First-principles data

| Crystal | Symmetry | Method | Volume [Å³/atom] | experiment |
|---|---|---|---|---|
| CsK6GaAs2 | C2/m | r2SCAN | 55 | - |
| 15R-ZnS | - | r2SCAN+rVV10 | 19 | volume 19.85 Å³/atom (15-layer polytype, diffraction) |
| Sc3SiSe2 | Immm | r2SCAN+rVV10 | 20 | - |
| Al3CP3ON6 | P-6 | r2SCAN | 11 | - |